| Formula | Symmetry | Case | Functional | Remark | Result | experiment |
|---|---|---|---|---|---|---|
| InBP2 | R-3m | - | MACE-MPA-0 (machine-learned potential) | - | shear modulus (Hill average) 12.91 GPa; Young's modulus (Hill average) 36.37 GPa; elastic constant C11 124.0 GPa; elastic constant C12 73.56 GPa; elastic constant C13 49.11 GPa; elastic constant C33 63.56 GPa | - |
| CoRuAl2 | P4/mmm | m/n superlattice, m = 1, n = 1 | PET-OMat-S (machine-learned potential) | - | shear modulus (Hill average) 102.1 GPa; Young's modulus (Hill average) 257.6 GPa; Poisson's ratio (Hill average) 0.262; longitudinal speed of sound in a polycrystal 6.715 km/s; transverse speed of sound in a polycrystal 3.813 km/s; elastic Debye temperature 541.6 K | - |
| Be2SeS | P-4m2 | - | PET-OMAD-S (machine-learned potential) | - | shear modulus (Hill average) 56.66 GPa; Young's modulus (Hill average) 138.7 GPa; highest zone-centre vibration of the computed cell 629.6 cm⁻¹; energy of mixing from BeSe and BeS in the F-43m structure 15.09 meV/atom; Poisson's ratio (Hill average) 0.224; longitudinal speed of sound in a polycrystal 6.783 km/s | - |
| full-Heusler HfNi2Sn | Fm-3m | - | DFT-PBEsol | doubtful: differences from other cells or methods may come from unequal k-meshes, smearings or other settings | shear modulus (Hill average) 55.27 GPa; Young's modulus (Hill average) 149.8 GPa; elastic constant C11 212.3 GPa; elastic constant C12 152.4 GPa; elastic constant C44 83.24 GPa | - |
| Ta3Au | Fm-3m | - | PET-OMAD-S (machine-learned potential) | - | shear modulus (Hill average) 43.87 GPa; Young's modulus (Hill average) 122.6 GPa; highest zone-centre vibration of the computed cell 171.9 cm⁻¹; energy of mixing from Ta and Au in the Im-3m structure 58.44 meV/atom; Poisson's ratio (Hill average) 0.398 | - |
| γ-CuI | F-43m | - | PET-OMAD-S (machine-learned potential) | - | shear modulus (Hill average) 15.21 GPa; Young's modulus (Hill average) 41.34 GPa; elastic constant C11 60.06 GPa; elastic constant C12 43.18 GPa; elastic constant C44 22.56 GPa; Poisson's ratio (Hill average) 0.359 | C11 = 45.1 GPa (sphalerite), C12 = 30.7 GPa (sphalerite), C44 = 18.2 GPa (sphalerite) |
| elpasolite Cs2NaInF6 | - | - | DFT-PBEsol | - | shear modulus (Hill average) 20.87 GPa; Young's modulus (Hill average) 53.09 GPa; elastic constant C11 64.94 GPa; elastic constant C12 25.79 GPa; elastic constant C44 21.78 GPa | - |
| GaN | - | - | DFT-PBEsol | - | shear modulus (Hill average) 106.9 GPa; Young's modulus (Hill average) 270.1 GPa; elastic constant C11 345.2 GPa; elastic constant C12 129.8 GPa; elastic constant C13 94.16 GPa | shear modulus = 123 GPa (isotropic average of measured elastic constants), Young's modulus = 290 GPa, C11 = 374 GPa (wurtzite), C12 = 145 GPa (wurtzite), C13 = 106 GPa (wurtzite, single crystal, bulk) |
| TaAs2 | C2/m | - | PET-OMAD-S (machine-learned potential) | - | shear modulus (Hill average) 84.31 GPa; Young's modulus (Hill average) 209.2 GPa; Poisson's ratio (Hill average) 0.241; longitudinal speed of sound in a polycrystal 4.888 km/s; transverse speed of sound in a polycrystal 2.856 km/s; elastic Debye temperature 361.7 K | - |
| HfNbSi | P3m1 | - | PET-MAD-S 1.6 (machine-learned potential) | - | shear modulus (Hill average) 45.98 GPa; Young's modulus (Hill average) 123.3 GPa; elastic constant C11 181.2 GPa; elastic constant C12 75.61 GPa; elastic constant C13 111.1 GPa; elastic constant C33 221.2 GPa | - |
| GeO2 | I4_1/amd | - | DFT-PBEsol | - | shear modulus (Hill average) 89.78 GPa; Young's modulus (Hill average) 231.3 GPa; energy relative to the rutile structure 72.21 meV/atom; Poisson's ratio (Hill average) 0.288; longitudinal speed of sound in a polycrystal 7.403 km/s | GeO2 (amorphous): shear modulus = 18.7 GPa (glass, listed for glass transition range), Poisson's ratio = 0.21; GeO2 (amorphous, glass): Young's modulus = 43.3 GPa; GeO2 (rutile, P42/mnm): longitudinal speed of sound = 8.56 km/s (293 K, Hill average of single-crystal elastic constants, ultrasonic pulse) |
| TiCoCu2 | P4mm | - | MACE-MPA-0 (machine-learned potential) | - | shear modulus (Hill average) 39.28 GPa; Young's modulus (Hill average) 108.8 GPa; elastic constant C11 176.3 GPa; elastic constant C12 164.9 GPa; elastic constant C13 127.1 GPa; elastic constant C33 235.7 GPa | - |
| CsAu | Pm-3m | biaxial ε_∥ = +1.6%, (110) plane | DFT-PBEsol | - | shear modulus (Hill average) 7.78 GPa; Young's modulus (Hill average) 19.57 GPa; energy relative to the unstrained cell 1.465 meV/atom; mean in-plane stress, positive in tension 0.412 GPa; Poisson's ratio (Hill average) 0.258 | - |
| Mg2TiSiO6 | R3 | - | rigid-ion Morse (force field) | - | shear modulus (Hill average) 79.08 GPa; Young's modulus (Hill average) 206.5 GPa; highest zone-centre vibration of the computed cell 857.1 cm⁻¹; energy of mixing from MgTiO3 and MgSiO3 in the R-3 structure 18.79 meV/atom; Poisson's ratio (Hill average) 0.306; longitudinal speed of sound in a polycrystal 8.742 km/s | - |
| K8Se3S | Pm-3m | - | PET-OMAD-S (machine-learned potential) | - | shear modulus (Hill average) 8.51 GPa; Young's modulus (Hill average) 22.00 GPa; highest zone-centre vibration of the computed cell 154.3 cm⁻¹; energy of mixing from K2S and K2Se in the Fm-3m structure 1.751 meV/atom; Poisson's ratio (Hill average) 0.293; longitudinal speed of sound in a polycrystal 3.591 km/s | - |
| α-GeTe | R3m | - | DFT-PBEsol | - | shear modulus (Hill average) 33.19 GPa; Young's modulus (Hill average) 79.56 GPa; elastic constant C11 105.9 GPa; elastic constant C12 19.16 GPa; elastic constant C13 25.77 GPa | shear modulus = 23.4 GPa (ultrasonic pulse-echo time of flight), Young's modulus = 50.9 GPa (resonant ultrasound spectroscopy at room temperature) |
| rock-salt TlCl | Fm-3m | - | DFT-PBEsol | - | shear modulus (Hill average) 7.62 GPa; Young's modulus (Hill average) 20.64 GPa; elastic constant C11 52.04 GPa; elastic constant C12 9.56 GPa; elastic constant C44 3.19 GPa | TlCl (Pm-3m): shear modulus = 9.3 GPa, Young's modulus = 25 GPa |
| Sc2PC2 | I4/mmm | - | PET-OMAD-S (machine-learned potential) | - | shear modulus (Hill average) 67.33 GPa; Young's modulus (Hill average) 175.3 GPa; elastic constant C11 217.5 GPa; elastic constant C12 161.5 GPa; elastic constant C13 32.30 GPa; elastic constant C33 447.5 GPa | - |
| zinc-blende AgBr | - | - | DFT-PBEsol | - | shear modulus (Hill average) 3.94 GPa; Young's modulus (Hill average) 11.42 GPa; elastic constant C11 39.24 GPa; elastic constant C12 35.53 GPa; elastic constant C44 6.50 GPa | AgBr (Fm-3m): shear modulus = 8.8 GPa, Young's modulus = 24.7 GPa |
| GaInP2 | P3m1 | - | DFT-PBEsol | - | shear modulus (Hill average) 39.37 GPa; Young's modulus (Hill average) 100.1 GPa; elastic constant C11 127.0 GPa; elastic constant C12 48.50 GPa; elastic constant C13 36.95 GPa | - |
| TaWCo6 | P-6m2 | - | PET-OMat-S (machine-learned potential) | - | shear modulus (Hill average) 124.1 GPa; Young's modulus (Hill average) 318.1 GPa; elastic constant C11 423.4 GPa; elastic constant C12 173.5 GPa; elastic constant C13 135.8 GPa; elastic constant C33 446.3 GPa | - |
| NbP | I4_1md | - | PET-OMAD-S (machine-learned potential) | - | shear modulus (Hill average) 93.24 GPa; Young's modulus (Hill average) 237.9 GPa; elastic constant C11 290.2 GPa; elastic constant C12 153.2 GPa; elastic constant C13 121.1 GPa; elastic constant C33 237.2 GPa | C11 = 350 GPa (tetragonal non-centrosymmetric, single crystal, 77 K, ultrasound pulse-echo), C33 = 270 GPa (tetragonal non-centrosymmetric, single crystal, 77 K, ultrasound pulse-echo) |
| AlBP2 | P-4m2 | - | DFT-PBEsol | - | shear modulus (Hill average) 74.60 GPa; Young's modulus (Hill average) 184.2 GPa; highest zone-centre vibration of the computed cell 665.8 cm⁻¹; Poisson's ratio (Hill average) 0.234; longitudinal speed of sound in a polycrystal 9.032 km/s; transverse speed of sound in a polycrystal 5.319 km/s | - |
| CuAl3 | Pm-3m | - | PET-OMAD-S (machine-learned potential) | - | shear modulus (Hill average) 33.77 GPa; Young's modulus (Hill average) 89.42 GPa; elastic constant C11 138.4 GPa; elastic constant C12 57.72 GPa; elastic constant C44 29.98 GPa; Poisson's ratio (Hill average) 0.324 | - |